GGA-PBE gives the (001) face of monoclinic zinc tungstate (10.0 Å film) a conduction band minimum below the vacuum level of 4.52 eV.
vdW-DF gives a nanosheet of rhombohedral bismuth(III) selenide (3 layers) a conduction band minimum below the vacuum level of 5.06 eV.
GGA-PBEsol gives the (100) face of SnSiO<sub>4</sub> (space group P-42<sub>1</sub>m) (6.8 Å film) a conduction band minimum below the vacuum level of 5.43 eV.
GGA-PBEsol predicts that the (110) surface of NbN (space group I41md) (6.1 Å film) has a conduction band minimum below the vacuum level of 2.87 eV.
r²SCAN gives a nanosheet of InGaS<sub>2</sub> (space group P6<sub>3</sub>mc) (2 layers) (remark: doubtful) a conduction band minimum below the vacuum level of 4.06 eV.
WC gives the (110) face of chalcopyrite BeSiAs<sub>2</sub> (11.3 Å film) a conduction band minimum below the vacuum level of 4.76 eV.
GGA-PBE gives the (010) face of Bi<sub>2</sub>Sb<sub>2</sub>S<sub>3</sub>Te<sub>3</sub> (space group Cm) (6.2 Å film) (remark: doubtful: the cell's symmetry or starting geometry may have kept it from a lower structure) a conduction band minimum below the vacuum level of 4.33 eV.
WC gives the (100) face of Si<sub>5</sub>C (space group Imm2) (3.5 Å film) a conduction band minimum below the vacuum level of 4.24 eV.
PBE+D3(BJ) predicts that a nanosheet of MgPb<sub>3</sub>I<sub>8</sub> (space group P2/m) (1 layer) has a conduction band minimum below the vacuum level of 3.51 eV.
When SnO (P4/nmm) is measured, the electron affinity is 3.8 eV (printed film about 4 nm thick, UPS). GGA-PBEsol gives a sheet of alpha-SnO (space group P4/nmm) (3 layers) a conduction band minimum below the vacuum level of 3.91 eV.
r²SCAN predicts that the (100) face of zhangpeishanite (BaFCl) (6.5 Å film) has a conduction band minimum below the vacuum level of 0.71 eV.
When SnO2 (P42/mnm) is measured, the electron affinity is 4.8 eV. RPBE+D3 gives the (100) face of tetragonal rutile stannic oxide (4.8 Å film) a conduction band minimum below the vacuum level of 6.15 eV.
PBE+D3 predicts that a nanosheet of PbCdTe<sub>2</sub> (space group R3m) (3 layers) (remark: doubtful) has a conduction band minimum below the vacuum level of 4.70 eV.
r2SCAN+D3(BJ) predicts that the (100) face of GaAl<sub>2</sub>Sb<sub>2</sub>As (space group Imm2) (8.6 Å film) has a conduction band minimum below the vacuum level of 4.02 eV.
Experimentally, GeS (Pnma) has an electron affinity of 4.11 eV (photoemission ionisation energy minus band gap). r²SCAN predicts that a nanosheet of orthorhombic germanium monosulfide (space group Pnma) (1 layer) has a conduction band minimum below the vacuum level of 3.25 eV.
DFT-LDA predicts that the (110) surface of zinc-blende SiGe (space group F-43m) (21.5 Å film, hydrogen-capped) has a conduction band minimum below the vacuum level of 3.49 eV.